First-principles data

Crystal, Space group, System, Theory, Result, measured
W₆PtAg, Pm3̄, -, PET-OMat-S (machine-learned potential), modulus of rigidity (Hill average) 50.56 GPa; polycrystalline Young's modulus (Hill) 142.4 GPa; C11 484.9 GPa; C12 145.2 GPa; C44 15.28 GPa, -
GaAlPSb, Pmm2, -, PET-OMat-S+D3(BJ) (machine-learned potential), modulus of rigidity (Hill average) 36.24 GPa; polycrystalline Young's modulus (Hill) 91.61 GPa; Poisson's ratio (Voigt–Reuss–Hill average) 0.264; empirically estimated Vickers hardness 5.472 GPa; isotropic aggregate VP 5.151 km/s; S-wave velocity of the polycrystalline material 2.917 km/s, -
cubic diamond (carbon), -, -, PBE+D3(BJ), modulus of rigidity (Hill average) 534.6 GPa; polycrystalline Young's modulus (Hill) 1142 GPa; C11 1072 GPa; C12 125.0 GPa; C44 579.8 GPa, "shear modulus 535 GPa (diamond, Voigt-Reuss-Hill average), Young's modulus 1000 GPa (diamond, 298 K), C11 1079 GPa (single crystal, 300 K), C12 125 GPa (diamond, 300 K), C44 576 GPa (cubic, single crystal)"
TaZrN2, P-6m2, -, PET-MAD-S 1.6 (machine-learned potential), modulus of rigidity (Hill average) 183.9 GPa; polycrystalline Young's modulus (Hill) 437.5 GPa; C11 484.3 GPa; C12 126.1 GPa; C13 93.44 GPa; C33 517.6 GPa, -
Mn₂PtPd₃Ni₆, Pmm2, -, MACE-MPA-0 (machine-learned potential), modulus of rigidity (Hill average) 77.12 GPa; polycrystalline Young's modulus (Hill) 201.6 GPa; Poisson's ratio (Voigt–Reuss–Hill average) 0.307; isotropic aggregate VP 5.161 km/s; S-wave velocity of the polycrystalline material 2.722 km/s; Debye temperature from elastic constants 385.5 K, -
CrHg₆, Fm3̄m, -, PET-OMat-S (machine-learned potential), modulus of rigidity (Hill average) 4.13 GPa; polycrystalline Young's modulus (Hill) 11.75 GPa; C11 29.94 GPa; C12 22.27 GPa; C44 4.34 GPa, -
LiAsBr₄, C2/m, -, r2SCAN+D3(BJ), modulus of rigidity (Hill average) 10.48 GPa; polycrystalline Young's modulus (Hill) 26.29 GPa; Poisson's ratio (Voigt–Reuss–Hill average) 0.254, -
TiFe₃Co₂, Cmmm, -, EAM (force field), modulus of rigidity (Hill average) 61.29 GPa; polycrystalline Young's modulus (Hill) 164.1 GPa, -
cubic germanium telluride, -, -, PBEsol, modulus of rigidity (Hill average) 46.74 GPa; polycrystalline Young's modulus (Hill) 110.0 GPa; C11 175.8 GPa; C12 -2.74 GPa; C44 29.37 GPa, "GeTe (R3m): shear modulus 20 GPa (resonant ultrasound spectroscopy at room temperature), Young's modulus 50.9 GPa (resonant ultrasound spectroscopy at room temperature)"
InGaPSb, R3m, -, r2SCAN, modulus of rigidity (Hill average) 34.38 GPa; polycrystalline Young's modulus (Hill) 86.63 GPa; C11 113.4 GPa; C12 37.05 GPa; C13 29.49 GPa, -
Cd₂ZnS₃, I4̄m2, -, PBE, modulus of rigidity (Hill average) 20.96 GPa; polycrystalline Young's modulus (Hill) 56.16 GPa; C11 91.98 GPa; C12 31.17 GPa; C13 50.38 GPa, -
WMoN2, P-3m1, -, MACE-MPA-0 (machine-learned potential), modulus of rigidity (Hill average) 221.4 GPa; polycrystalline Young's modulus (Hill) 570.7 GPa; C11 727.1 GPa; C12 348.9 GPa; C13 242.9 GPa; C33 938.2 GPa, -
Cu₂Al₂S₃Se, C2, -, PET-MAD-S 1.6+D3(BJ) (machine-learned potential), modulus of rigidity (Hill average) 31.86 GPa; polycrystalline Young's modulus (Hill) 84.66 GPa; Poisson's ratio (Voigt–Reuss–Hill average) 0.328; isotropic aggregate VP 5.629 km/s; S-wave velocity of the polycrystalline material 2.845 km/s; Debye temperature from elastic constants 357.2 K, -
In₂PAs, P4̄m2, -, r2SCAN, modulus of rigidity (Hill average) 31.50 GPa; polycrystalline Young's modulus (Hill) 81.01 GPa; C11 112.2 GPa; C12 27.73 GPa; C13 49.26 GPa, -
Li₂FeCoP₂, P4̄m2, -, PET-OMat-S (machine-learned potential), modulus of rigidity (Hill average) 51.75 GPa; polycrystalline Young's modulus (Hill) 128.2 GPa; C11 191.1 GPa; C12 48.74 GPa; C13 40.74 GPa; C33 115.6 GPa, -
cubic perovskite lead metastannate, Pm3̄m, -, PBE+U, modulus of rigidity (Hill average) 80.10 GPa; polycrystalline Young's modulus (Hill) 203.2 GPa; C11 260.5 GPa; C12 88.92 GPa; C44 76.53 GPa, -
CoCu, P-6m2, -, EAM (force field), modulus of rigidity (Hill average) 60.97 GPa; polycrystalline Young's modulus (Hill) 159.9 GPa; C11 236.2 GPa; C12 120.5 GPa; C13 71.93 GPa; C33 267.9 GPa, -
HgZnS₂, P3m1, -, MACE-MPA-0+D3(BJ) (machine-learned potential), modulus of rigidity (Hill average) 18.27 GPa; polycrystalline Young's modulus (Hill) 50.02 GPa; C11 89.65 GPa; C12 44.45 GPa; C13 47.22 GPa; C33 120.2 GPa, -
SnSiC₂, P6₃mc, -, PET-OMat-S (machine-learned potential), modulus of rigidity (Hill average) 113.7 GPa; polycrystalline Young's modulus (Hill) 274.6 GPa; C11 318.9 GPa; C12 86.11 GPa; C13 52.59 GPa; C33 391.4 GPa, -
WGeSi2O8, Pmmm, -, PET-OMat-S (machine-learned potential), modulus of rigidity (Hill average) 116.5 GPa; polycrystalline Young's modulus (Hill) 297.7 GPa; Poisson's ratio (Voigt–Reuss–Hill average) 0.278; isotropic aggregate VP 7.741 km/s; S-wave velocity of the polycrystalline material 4.294 km/s; Debye temperature from elastic constants 668.8 K, -
WFe₂B₃, C2/m, -, SevenNet-l3i5 (machine-learned potential), modulus of rigidity (Hill average) 112.8 GPa; polycrystalline Young's modulus (Hill) 299.0 GPa; E − E(Amm2 ordering) 23.39 meV/atom, -
Pd₂SeTe, P6̄m2, -, PET-OMAD-S (machine-learned potential), modulus of rigidity (Hill average) 13.79 GPa; polycrystalline Young's modulus (Hill) 39.84 GPa; C11 138.8 GPa; C12 115.2 GPa; C13 98.40 GPa; C33 171.3 GPa, -
PbSi₅N₈, R3̄m, in the GeSi₅N₈ lattice, PBE, modulus of rigidity (Hill average) 216.5 GPa; polycrystalline Young's modulus (Hill) 541.4 GPa; C11 651.5 GPa; C12 198.9 GPa; C13 203.9 GPa, -
germanium carbide, R3̄m, in the SiC lattice, PET-OMat-S (machine-learned potential), modulus of rigidity (Hill average) 171.6 GPa; polycrystalline Young's modulus (Hill) 411.7 GPa; C11 515.7 GPa; C12 166.2 GPa; C13 12.10 GPa; C33 646.0 GPa, -